First-principles data

With PBE+D3(BJ), we obtain for SbNbCl₈ (P2) a lattice parameter a of 6.211 Å, a lattice parameter b of 7.420 Å, a lattice parameter c of 6.513 Å, a density ρ of 2.931 g/cc, an average nearest-neighbor distance ⟨d_NN⟩ of 2.369 Å and an average distance from Sb to its 6 nearest neighbors of 2.701 Å.
Calculations on PbGeO3 (R-3c) with DFT (PBEsol) yield a lattice parameter a of 5.433 Å and a lattice parameter c of 13.31 Å.
With DFT (PBE), we obtain for NiIn₄ (Ccce) a lattice parameter a of 6.260 Å, a lattice parameter b of 12.17 Å, a lattice parameter c of 6.174 Å, a density ρ of 7.315 g/cc, an average nearest-neighbor distance ⟨d_NN⟩ of 2.705 Å and a min. internuclear distance of 2.705 Å.
Measurements on FeS (P4/nmm) find a = 3.675, c = 5.03 Å (mackinawite) and a density of 4.3 g/cm³ (mackinawite, natural mineral, minor Ni, calculated from X-ray cell). With PBE+D3(BJ), we obtain for FeS (P4/nmm) a lattice parameter a of 3.578 Å, a lattice parameter c of 4.864 Å, a density ρ of 4.687 g/cc, an average nearest-neighbor distance ⟨d_NN⟩ of 2.168 Å and a mean spacing of neighbouring layers of 4.864 Å.
Calculations on Sc₃InN₄ (P4/mmm) with DFT (PBE) yield a lattice parameter a of 3.225 Å and a lattice parameter c of 9.183 Å.
With DFT (PBEsol), we obtain for CuZn2InSe4 (Fmm2) a lattice parameter a of 8.064 Å, a lattice parameter b of 8.067 Å, a lattice parameter c of 11.42 Å, a density ρ of 5.588 g/cc, an average nearest-neighbor distance ⟨d_NN⟩ of 2.433 Å and an average distance from Cu to its 4 nearest neighbors of 2.393 Å.
Calculations on Ga substituting for Al (next to 8 Al and 4 W) in W2PtAl5 (P4/mmm) (1 in 20) with DFT (PBEsol) yield a lattice parameter a of 3.834 Å, a lattice parameter c of 8.191 Å, an average distance from the dopant site to its 12 nearest neighbors of 2.807 Å and a change in average atomic volume of 0.116 %.
With DFT (PBE), we obtain for Ti₂Si₃C₅ (R3m) a lattice parameter a of 3.174 Å and a lattice parameter c of 39.67 Å.
With DFT (PBE), we obtain for Mg₃MnTe₄ (P-4m2) a lattice parameter a of 4.575 Å and a lattice parameter c of 12.83 Å.
Calculations on Ce_La in LaAgO₂ (R-3m) (1 in 7) with DFT (PBE) yield a lattice parameter a of 3.822 Å, a lattice parameter c of 18.56 Å, an average distance from the dopant site to its 6 nearest neighbors of 2.388 Å and a change in average atomic volume of -0.672 %.
Calculations on PtNiGeSi (Pmn21) with DFT (PBEsol) yield a lattice parameter a of 3.528 Å, a lattice parameter b of 5.454 Å, a lattice parameter c of 5.882 Å, a density ρ of 10.40 g/cc, an average nearest-neighbor distance ⟨d_NN⟩ of 2.370 Å and a min. internuclear distance of 2.334 Å.
Calculations on Zr_Nb (site 3 of 4) in Nb₄AsP₃ (Pmm2) (under -2% of biaxial strain in the (001) plane ({001} on the underlying tetragonal axes), 12.5% Zr) with DFT (PBEsol) yield a lattice parameter a of 3.271 Å, a lattice parameter b of 3.290 Å, a lattice parameter c of 11.81 Å, an average distance from the dopant site to its 6 nearest neighbors of 2.582 Å and a change in average atomic volume of 1.696 %.
Calculations on Sn_In in ScInSi₂O₇ (C2) (1 in 4) with DFT (PBEsol) yield a lattice parameter a of 6.601 Å, a lattice parameter b of 8.585 Å, a lattice parameter c of 4.702 Å, an average distance from the dopant site to its 6 nearest neighbors of 2.245 Å and a change in average atomic volume of 0.579 %.
Calculations on Ga substituting for Zn in CdZnSSe (P3m1) (1 in 9) with DFT (PBE) yield a lattice parameter a of 4.115 Å, a lattice parameter c of 6.826 Å, an average distance from the dopant site to its 4 nearest neighbors of 2.562 Å and a change in average atomic volume of 1.248 %.
With DFT (PBE), we obtain for Zn_Au (next to 4 Au, 4 Mo and 4 Pt) in Mo₂Pt₃Au₃ (P4mm) (8.33% Zn) a lattice parameter a of 3.978 Å, a lattice parameter c of 8.287 Å, an average distance from the dopant site to its 12 nearest neighbors of 2.831 Å and a change in average atomic volume of -0.507 %.
With PBE+D3(BJ), we obtain for Sb₄Se₃Te₃ (Pm) a lattice parameter a of 11.66 Å, a lattice parameter b of 4.113 Å and a lattice parameter c of 12.30 Å.
With DFT (PBE), we obtain for W_Mo (site 1 of 3) in TiMoN₂ (P-6) (1 in 9) a lattice parameter a of 5.088 Å, a lattice parameter c of 5.671 Å, an average distance from the dopant site to its 6 nearest neighbors of 2.121 Å and a change in average atomic volume of 0.054 %.
When PbCrO4 (crocoite, P21/c) is measured, the density is 6 g/cm³ (specific gravity). With DFT (PBEsol), we obtain for PbCrO₄ (Cmmm) a lattice parameter a of 6.673 Å, a lattice parameter b of 6.720 Å, a lattice parameter c of 3.129 Å, a density ρ of 7.650 g/cc, an average nearest-neighbor distance ⟨d_NN⟩ of 1.948 Å and a min. internuclear distance of 1.889 Å.
With DFT (r2SCAN), we obtain for Ge₅Si (P-3m1) a lattice parameter a of 3.963 Å and a lattice parameter c of 19.65 Å.
As measured, NbN (P-6m2) has a = 2.94, c = 2.79 Å (diffraction). With DFT (PBEsol), we obtain for WC-type NbN (P-6m2) a lattice parameter a of 2.934 Å and a lattice parameter c of 2.855 Å.
With DFT-LDA, we obtain for AgSe (C2/c) a lattice parameter a of 6.435 Å, a lattice parameter b of 4.057 Å, a lattice parameter c of 6.431 Å, a density ρ of 7.797 g/cc, an average nearest-neighbor distance ⟨d_NN⟩ of 2.530 Å and a conventional unit-cell parameter β of 108.5 degrees.
Calculations on Hg_Al in Li₂InAlSe₄ (I-4) (1 in 4) with DFT (PBEsol) yield a lattice parameter a of 5.863 Å, a lattice parameter c of 11.53 Å, an average distance from the dopant site to its 4 nearest neighbors of 2.638 Å and a change in average atomic volume of 1.152 %.
With DFT (PBEsol), we obtain for B_C in Mo₃Al₂C (P4₁32) (1 in 4) a lattice parameter a of 6.844 Å, an average distance from the dopant site to its 6 nearest neighbors of 2.203 Å and a change in average atomic volume of 0.843 %.
With DFT (PBEsol), we obtain for Ge5Si7 (P1) a lattice parameter a of 3.920 Å, a lattice parameter b of 6.777 Å and a lattice parameter c of 10.35 Å.
With DFT (PBEsol), we obtain for In₂Ga₈As₅Sb₅ (P1) a lattice parameter a of 4.232 Å, a lattice parameter b of 7.320 Å and a lattice parameter c of 17.42 Å.
With DFT (PBEsol), we obtain for W₅Ge₄Si₆ (P1) a lattice parameter a of 3.245 Å, a lattice parameter b of 6.494 Å and a lattice parameter c of 10.27 Å.
Calculations on Sb_Ge in MoAlGe (P3₂12) (1 in 9) with DFT (PBEsol) yield a lattice parameter a of 4.824 Å, a lattice parameter c of 6.707 Å, an average distance from the dopant site to its 10 nearest neighbors of 2.778 Å and a change in average atomic volume of 1.650 %.
With DFT (PBE), we obtain for Mn₂SbBi (P-6m2) a lattice parameter a of 4.201 Å and a lattice parameter c of 5.715 Å.
With DFT (PBEsol), we obtain for Zn_In in CuPt-type InGaP₂ (1 in 7) a lattice parameter a of 3.958 Å, a lattice parameter c of 19.64 Å, an average distance from the dopant site to its 4 nearest neighbors of 2.336 Å and a change in average atomic volume of -2.206 %.
With DFT (PBEsol), we obtain for F substituting for O (next to 2 Cd, 2 Mg and 2 Zn) in Mg2CdZnO4 (Cmmm) (under -2% of biaxial strain in the (110) plane, 12.5% F) a lattice parameter a of 6.101 Å, a lattice parameter b of 6.517 Å, a lattice parameter c of 4.314 Å, an average distance from the dopant site to its 6 nearest neighbors of 2.281 Å and a change in average atomic volume of 3.012 %.
With DFT (PBEsol), we obtain for VWCN (R3m) a lattice parameter a of 3.011 Å and a lattice parameter c of 14.71 Å.
Calculations on Al₅P₄As (I-4) with DFT (PBE) yield a lattice parameter a of 8.782 Å, a lattice parameter c of 5.555 Å, a density ρ of 2.587 g/cc, an average nearest-neighbor distance ⟨d_NN⟩ of 2.395 Å and a min. internuclear distance of 2.387 Å.